Computed values

Task: estimate the PBE result for CaAg (space group Cmcm).
Answer: a-axis lattice constant 4.115 Å, b lattice parameter 11.41 Å, c-axis length 4.666 Å, mass per unit volume 4.484 g/cm^3, mean nearest-neighbor separation 3.048 Å and shortest interatomic distance 2.895 Å
In the lab, CaAg (Cmcm) shows a = 4.052, b = 11.447, c = 4.644 Å (single crystal, single-crystal X-ray diffraction, on the paper's own axes).